Computed values

compound	space group	case	theory	remark	result	experiment
Mn₃AgAs	P4̄m2	-	r2SCAN+SOC	-	magnetic moment 0.00 μB/atom	-
monoclinic WP₂	-	under biaxial strain of -1.5% in the (100) plane	PET-OMat-S (machine-learned potential)	-	energy relative to the unstrained cell 6.734 meV/atom; mean in-plane stress, positive in tension -4.941 GPa	-
ordered Ba₀.₅Sr₀.₅MgSe₀.₅S₁.₅	Pmm2	-	optB88-vdW	-	volume 25.5 Å³/atom	-
ordered Mg₀.₂₅Hg₀.₇₅S₀.₂₅Se₀.₅Te₀.₂₅	Cm	-	PBEsol	-	lowest optical phonon at the zone centre (negative if imaginary) 23.59 cm⁻¹	-
Ti₅Ga	Cmmm	-	r2SCAN	-	formation energy -0.21 eV/atom	-
Ra₂YPO₆	Fm3̄m	-	PBEsol	-	static dielectric constant 22.7	-
LiS	P6̄m2	-	PET-OMAD-S (machine-learned potential)	-	volume 16.3 Å³/atom	-
Cs₂Zn₂SnTe₄	C2/m	-	PBEsol	doubtful	electron effective mass 0.36 m_e	-
Hf₂AgCu	P4/mmm	-	PBEsol	-	calculated band gap 0.00 eV	-
kesterite Cu₂ZnSnSe₄	-	under 3 GPa pressure	PBEsol	-	volume 21.7 Å³/atom	Cu2ZnSnSe4 (I-42m) at ambient pressure: volume 22.93 Å³/atom (diffraction)
MgInGaTe₄	I4̄	-	HSE06	-	calculated band gap 2.11 eV	-
ordered ZnSiP₀.₅As₁.₅	C2	-	r2SCAN	-	volume 20.8 Å³/atom	-
MgNbOsGa	F4̄3m	-	MN15-L	-	hole mass (harmonic mean over directions) 0.465 m_e	-
Cd₂ZnSeTe₂	Cmc2₁	-	r2SCAN	-	volume 30.6 Å³/atom	-
tetradymite (Bi2Te2S)	R-3m	+3.38% shear strain between [1-100] and [0001]	rVV10	-	energy relative to the unstrained cell 2.062 meV/atom; shear stress 0.545 GPa	-
Hg₂Zn₄S₅Se	R3m	-	r2SCAN+D3(BJ)+SOC	-	hole mass (harmonic mean over directions) 0.478 m_e	-
InTaO₄	Cmmm	uniaxially strained by +2% along [100], zero transverse strain	DD-RSH-CAM	-	calculated band gap 4.88 eV	-
YNbO4	C2/m	-	PBEsol	-	static dielectric constant 98.5	-
ordered Mg₀.₅Cd₀.₂₅Zn₀.₂₅Se	P4̄2m	-	r2SCAN+D3(BJ)-ATM	-	lowest optical phonon at the zone centre (negative if imaginary) 54.03 cm⁻¹; mean electronic relative permittivity 5.214; long-wavelength refractive index (mean over directions) 2.283; birefringence (extraordinary less ordinary index) -0.029	-
ZnNi2Si2	I4/mmm	-	LDA	-	density of states within about 0.2 eV of the Fermi level 0.442 states/eV per atom	-
Rb₂NaScCl₆	Fm3̄m	-	r2SCAN	doubtful: two programs disagree under PBEsol	median energy of the optical transitions 10.18 eV	-
Ag₂ZnGeS₂Te₂	Fmm2	-	PET-OMat-S (machine-learned potential)	-	lowest optical phonon at the zone centre (negative if imaginary) 36.76 cm⁻¹	-
CaHe₂SnF₆	Fm3̄m	-	PBEsol	-	static dielectric constant 5.0	-
Lu₂Ti₂O₇	C2/m	-3% axial strain in the [001] direction	HSE06	-	calculated smallest direct gap 5.736 eV; energy relative to the unstrained cell 5.107 meV/atom; uniaxial stress, positive in tension -3.741 GPa	-